a Pourbaix diagram (r2SCAN+U, with tabulated energies of ions and oxides) predicts that HfMnO4 in P2/c, #13 (pH: 0.5) has a max. ΔG_pbx (pH 0.5, 1.23 to 1.8 V) of 0.17 eV per atom, a maximum fraction of atoms other than O and H dissolved or released as gas at pH 0.5 between 1.23 and 1.8 V of 50 % and a V(O-containing solid products)/V(parent) at maximum ΔG_pbx over 1.23 to 1.8 V, pH 0.5 of 0.6.